Computed values

Li2MgZnAs2 in P-4m2 / DFT-HSE06 / Debye temperature ΘD from the average sound velocity 413.1 K
CaZn2N2 in P-3m1 / GLLB-SC / calculated bandgap 1.7 eV [measured: band gap = 1.9 eV (crystalline CaZn2N2, powder, 300 K, optical absorption)]
ordered AgAl0.5Ga0.5STe in P1 / DFT-HSE06 / electron band mass 0.16 mₑ
Y6WO12 in R-3 / PET-MAD-S 1.6 (machine-learned potential) / volume 14 Å^3/atom [measured: volume = 13.48 Å³/atom (diffraction)]